{"compound": "Ge3Si13", "space_group": "Pm", "system": "(001)-plane biaxial strain: +0.75%", "method": "GGA-PBE", "longest Ge bond length in the first coordination shell [Å]": 2.436, "ε_⊥ (normal to the (001) plane) [%]": -0.285}
{"compound": "Cd3S2Se", "space_group": "P3m1", "system": "(0001)-plane biaxial strain: -2%", "method": "GGA-PBE", "calculated E_g^dir [eV]": 0.611}
{"compound": "RuNiBi2", "space_group": "P-3m1", "system": "(0001)-plane biaxial strain: +1.6%", "method": "GGA-PBE", "lattice constant a [Å]": 4.226, "lattice constant c [Å]": 5.422, "crystal density [g/cc]": 11.44, "average nearest-neighbor distance [Å]": 2.749, "minimum first-shell distance around Ru [Å]": 2.711, "longest Ru bond length in the first coordination shell [Å]": 2.797}
{"compound": "B2 TiOs", "space_group": "Pm-3m", "experimental value": "volume = 14.47 Å³/atom (diffraction)", "method": "PET-OMat-S (machine-learned potential)", "V/N [A^3/atom]": 14.8}
{"compound": "MgGeN2", "space_group": "R-3m", "system": "+2% biaxial strain in the (0001) plane", "method": "GGA-PBE", "ε_∞ (isotropic average)": 6.426, "static refractive index n(0) averaged over directions": 2.535, "Δn (n_e − n_o)": -0.243}
{"compound": "Nb2TiVO8", "space_group": "Cmm2", "method": "GGA-PBEsol", "enthalpy of formation [eV atom⁻¹]": -2.72}
{"compound": "Al2NP", "space_group": "P3m1", "method": "DFT-LDA", "enthalpy of formation [eV atom⁻¹]": -0.86}
{"compound": "Zr4Al3C6", "space_group": "P63/mmc", "system": "+3% uniaxial deformation along [0001]", "method": "r²SCAN", "V/N [A^3/atom]": 12.6}
{"compound": "Janus SnSSe", "space_group": "P3m1", "method": "PBE+D3(BJ)", "crystal density [g/cc]": 5.315, "average nearest-neighbor distance [Å]": 2.640, "lattice constant a [Å]": 3.749, "lattice constant c [Å]": 5.898, "average distance from the Sn site to its 6 nearest neighbors [Å]": 2.654}
{"compound": "InGaSTe", "space_group": "Pmn21", "system": "-3% uniaxial deformation along [100]", "method": "HSE06@PBE", "remark": "doubtful", "calculated electronic band gap [eV]": 1.19}
{"compound": "Ga2PAs", "space_group": "Pmn21", "system": "(001)-plane biaxial strain: +1%", "experimental value": "GaP0.5As0.5 (alloy, F-43m): smallest direct gap = 2.04 eV (polycrystal, 1e+17 carriers per cm³, 300 K, electroreflectance)", "method": "PBE+D3(BJ)", "calculated E_g^dir [eV]": 0.900}
{"compound": "Li2F", "space_group": "P-3m1", "method": "GGA-PBE", "V/N [A^3/atom]": 12.3}
{"compound": "silica", "space_group": "Imma", "system": "(100)-plane biaxial strain: +0.8%", "method": "GGA-PBE", "longest O bond length in the first coordination shell [Å]": 1.630}
{"compound": "SnSiO4", "space_group": "Pc", "system": "(001)-plane biaxial strain: +2%", "method": "r²SCAN", "longest Sn bond length in the first coordination shell [Å]": 2.165, "ε_⊥ (normal to the (001) plane) [%]": -0.742}
{"compound": "iron(II) chromate", "system": "free-standing 2D crystal, uniaxial strain ε_yy = +3%, y in-plane and ⊥ shortest lattice vector", "method": "GGA-PBEsol", "density of electronic states g(E) within roughly 0.2 eV on either side of the Fermi level [states/eV per atom]": 0.956, "spin polarization near E_F [%]": -16.45, "highest spin moment of any atom [μ_B]": 1.947, "E_strain [meV/atom]": 5.749, "in-plane uniaxial stress (+ tensile, − compressive) [N/m]": 3.119}
{"compound": "ScSbSeTe2", "space_group": "P21/m", "system": "(001)-plane biaxial strain: -3%", "method": "PET-OMAD-S+D3(BJ) (machine-learned potential)", "E_strain [meV/atom]": 11.25, "half-trace of the in-plane stress tensor (compression negative) [GPa]": -2.288}